DFT results

Crystal	Space group	Case	Method	Remark	Theoretical band gap [eV]	experiment
Hf₂Ta₃V₂C₇	R3m, #160	-	SCAN	-	0.00	-
NiTi₂S₂Se₂	Cm, #8	-	DFT (PBE)	-	0.00	-
TiNi₁₅Al₄	P4/mmm, #123	-	DFT (PBEsol)	-	0.00	-
GeSi7	R3m	-4.5% biaxial strain in the (0001) plane, other dimensions held	GFN1-xTB (tight binding)	doubtful: so small a gap may close between the k-points	0.07	-
hexagonal ZnIn₂S₄	P6₃mc, #186	-3% uniaxial strain along [1-100]	HSE06+D3(BJ)-ATM	-	0.92	unstrained ZnIn2S4 (hexagonal, P63mc): band gap = 2.5 eV (powder, 300 K, UV-Vis diffuse reflectance)
PbSnSTe	Pmm2	-3% biaxial strain in the (001) plane	DFT (r2SCAN)	-	0.00	-
ordered SnS₀.₄Se₀.₆	C2/m, #12	on the lattice of Pb5S2Se3	DFT (PBEsol)	-	0.00	-
CaHgGeSe₃	P6̄, #174	-	TASK	-	1.30	-
BaSrHfZrO₆	Pmmm, #47	-	DFT-LDA	-	3.37	-
SrCaZr₂O₆	Imm2, #44	at 5 GPa	DFT-LDA	-	3.72	-
Co2PtPdSi2	P-4m2	+3% uniaxial strain along [001]	DFT (PBEsol)	-	0.00	-
NaBiTe2	I41/amd	+4.5% shear strain between [110] and [001]	DFT (PBEsol)	doubtful: the cells may differ in a second way, such as a distortion that only some of them made, so their differences needn't come from the stated change	0.43	-
InGaAl₂N₄	I4̄, #82	-	PBE0@PBE	-	3.74	-
ordered Sc₀.₇₅Ga₀.₂₅N	P3m1, #156	on the lattice of In3GaN4	DFT (PBEsol)	-	2.00	-
Pb4SSeTe2	Pmm2	-	DFT (PBEsol)	-	0.19	-
PbGeSSe	Pmc2₁, #26	-1.5% biaxial strain in the (010) plane	HSE06@PBE	-	1.12	-
TiCoGa₅	P4/mmm, #123	-1% uniaxial strain along [001]	DFT (PBEsol)	-	0.00	-
NaLiBa₂As₂	P6̄2m, #189	+3% biaxial strain in the (10-10) plane, other dimensions held	DFT (PBE)	-	0.68	-
AlBN₂	P3m1, #156	-2.4% biaxial strain in the (0001) plane	DFT (PBE)	-	3.84	-
InGa₂AlO₆	Cm, #8	+0.75% biaxial strain in the (010) plane	HSE06@PBE	-	3.51	-
HfSe2	P42/nmc	at 2 GPa	MS2	-	0.17	HfSe2 (phase not stated) at ambient pressure: band gap = 1.13 eV (indirect, bulk)
Ti₂VCN₂	C2, #5	Imm2 order	DFT (r2SCAN)	-	0.00	-
CuInPI	I2₁2₁2₁, #24	+3% shear strain between [010] and [001]	hybrid DFT (HSE06)	doubtful: the step to a band edge, which was taken from another method's bands, may not hold here	1.04	-
InGaPAs	R3m, #160	+0.75% uniaxial strain along [0001]	DFT (PBE)	-	0.00	-